WNiIr (P21/m), compare: mixture
functional: DFT-PBE
equilibrium volume V_0 (GGA-PBE): 13.80 A^3/atom
formation energy (DFT-PBE): -0.224 eV per atom

quartz-type BPO4 (P3121), compare: structure
functional: DFT-PBE
equilibrium volume V_0 (GGA-PBE): 10.00 A^3/atom
formation energy (DFT-PBE): -2.240 eV per atom
measured: volume 9.48 Å³/atom (diffraction)

Sr2ThO4 (Pbam), compare: mixture
functional: DFT-PBE
equilibrium volume V_0 (GGA-PBE): 17.35 A^3/atom
formation energy (DFT-PBE): -3.204 eV per atom

RbNdBeO3 (P63/mmc), compare: mixture
functional: DFT-PBE
remark: 4f levels left out
equilibrium volume V_0 (GGA-PBE): 16.09 A^3/atom
formation energy (DFT-PBE): -2.523 eV per atom

NaLa2PS2 (P-3m1), compare: mixture
functional: DFT-PBE
equilibrium volume V_0 (GGA-PBE): 26.52 A^3/atom
formation energy (DFT-PBE): -1.773 eV per atom

ZrTa2B6 (P63/mmc), compare: mixture
functional: DFT-PBE
equilibrium volume V_0 (GGA-PBE): 9.52 A^3/atom
formation energy (DFT-PBE): -0.785 eV per atom

BeAl2O4 (Fd-3m), compare: structure
functional: DFT-PBE
equilibrium volume V_0 (GGA-PBE): 8.36 A^3/atom
formation energy (DFT-PBE): -2.874 eV per atom
measured: BeAl2O4 (Pnma): volume 8.14 Å³/atom (diffraction), formation enthalpy -2301 kJ/mol (298 K, Kubaschewski's thermochemical tables)

CsLa2CuSe6 (C2/c), compare: mixture
functional: DFT-PBE
equilibrium volume V_0 (GGA-PBE): 30.76 A^3/atom
formation energy (DFT-PBE): -1.307 eV per atom

Cu2IrO3 (C2/m), compare: mixture
functional: DFT-PBE
equilibrium volume V_0 (GGA-PBE): 12.20 A^3/atom
formation energy (DFT-PBE): -0.477 eV per atom
maximum atomic magnetic moment (PBE): 0.60 μ_B

Cs2SrF4 (I4/mmm), compare: mixture
functional: DFT-PBE
equilibrium volume V_0 (GGA-PBE): 24.95 A^3/atom
formation energy (DFT-PBE): -3.184 eV per atom

PbBe(OH)4 (P21), compare: mixture
functional: DFT-PBE
equilibrium volume V_0 (GGA-PBE): 9.92 A^3/atom
formation energy (DFT-PBE): -1.342 eV per atom

NaFePd2O6 (C2/m), compare: mixture
functional: DFT-PBE
equilibrium volume V_0 (GGA-PBE): 13.23 A^3/atom
formation energy (DFT-PBE): -0.821 eV per atom
maximum atomic magnetic moment (PBE): 1.20 μ_B

CrBO3 (Pnma), compare: structure
functional: DFT-PBE
equilibrium volume V_0 (GGA-PBE): 9.12 A^3/atom
formation energy (DFT-PBE): -2.118 eV per atom
maximum atomic magnetic moment (PBE): 2.36 μ_B
measured: CrBO3 (R-3c): volume 8.59 Å³/atom (diffraction)

Li4SbS2Br3 (P21/m), compare: mixture
functional: DFT-PBE
equilibrium volume V_0 (GGA-PBE): 22.64 A^3/atom
formation energy (DFT-PBE): -1.187 eV per atom

Rb2PtCl4 (P4/mmm), compare: mixture
functional: DFT-PBE
equilibrium volume V_0 (GGA-PBE): 34.44 A^3/atom
formation energy (DFT-PBE): -1.397 eV per atom

YRhGe (Pnma), compare: elements
functional: DFT-PBE
equilibrium volume V_0 (GGA-PBE): 18.96 A^3/atom
formation energy (DFT-PBE): -0.986 eV per atom

Cs3MoO3 (R-3), compare: mixture
functional: DFT-PBE
equilibrium volume V_0 (GGA-PBE): 27.02 A^3/atom
formation energy (DFT-PBE): -1.515 eV per atom

BaMnON (P4/nmm), compare: mixture
functional: DFT-PBE
equilibrium volume V_0 (GGA-PBE): 15.07 A^3/atom
formation energy (DFT-PBE): -1.352 eV per atom
maximum atomic magnetic moment (PBE): 2.98 μ_B

CeNi9Si4 (I4/mcm), compare: elements
functional: DFT-PBE
equilibrium volume V_0 (GGA-PBE): 12.50 A^3/atom
formation energy (DFT-PBE): -0.582 eV per atom
maximum atomic magnetic moment (PBE): 0.00 μ_B
measured: volume 12.59 Å³/atom (diffraction)

TaC (P63/mmc), compare: structure
functional: DFT-PBE
equilibrium volume V_0 (GGA-PBE): 11.38 A^3/atom
formation energy (DFT-PBE): -0.543 eV per atom
measured: TaC (Fm-3m): volume 11.04 Å³/atom (diffraction); TaC (rock-salt, Fm-3m): formation enthalpy -144.8 kJ/mol (298 K)

Heusler ScPt2Al, compare: mixture
functional: DFT-PBE
equilibrium volume V_0 (GGA-PBE): 16.34 A^3/atom
formation energy (DFT-PBE): -1.108 eV per atom

La2MgSb4 (P-4m2), compare: elements
functional: DFT-PBE
equilibrium volume V_0 (GGA-PBE): 31.05 A^3/atom
formation energy (DFT-PBE): -0.829 eV per atom

BaZn2 (Imma), compare: mixture
functional: DFT-PBE
equilibrium volume V_0 (GGA-PBE): 26.61 A^3/atom
formation energy (DFT-PBE): -0.205 eV per atom

CuNiO(PO4) (C2/m), compare: mixture
functional: DFT-PBE
equilibrium volume V_0 (GGA-PBE): 11.67 A^3/atom
formation energy (DFT-PBE): -1.289 eV per atom
maximum atomic magnetic moment (PBE): 0.84 μ_B

Cu2Mn3O8 (C2/m), compare: mixture
functional: DFT-PBE
equilibrium volume V_0 (GGA-PBE): 10.31 A^3/atom
formation energy (DFT-PBE): -1.318 eV per atom
maximum atomic magnetic moment (PBE): 2.39 μ_B
measured: volume 10.04 Å³/atom (diffraction)

(PH4)(HF2) (P-421m), compare: mixture
functional: DFT-PBE
equilibrium volume V_0 (GGA-PBE): 9.95 A^3/atom
formation energy (DFT-PBE): -0.803 eV per atom

ThZrO4 (C2/c), compare: mixture
functional: DFT-PBE
equilibrium volume V_0 (GGA-PBE): 13.82 A^3/atom
formation energy (DFT-PBE): -3.611 eV per atom

Ta2NiSi2 (Immm), compare: mixture
functional: DFT-PBE
equilibrium volume V_0 (GGA-PBE): 14.22 A^3/atom
formation energy (DFT-PBE): -0.658 eV per atom

CaCu2S2 (I41/amd), compare: structure
functional: DFT-PBE
equilibrium volume V_0 (GGA-PBE): 20.15 A^3/atom
formation energy (DFT-PBE): -0.910 eV per atom

CsCo2As2 (I4/mmm), compare: mixture
functional: DFT-PBE
equilibrium volume V_0 (GGA-PBE): 21.99 A^3/atom
formation energy (DFT-PBE): -0.390 eV per atom

BaBeSi (P63/mmc), compare: mixture
functional: DFT-PBE
equilibrium volume V_0 (GGA-PBE): 24.15 A^3/atom
formation energy (DFT-PBE): -0.165 eV per atom

Y2RuZn3 (R-3m), compare: mixture
functional: DFT-PBE
equilibrium volume V_0 (GGA-PBE): 18.52 A^3/atom
formation energy (DFT-PBE): -0.383 eV per atom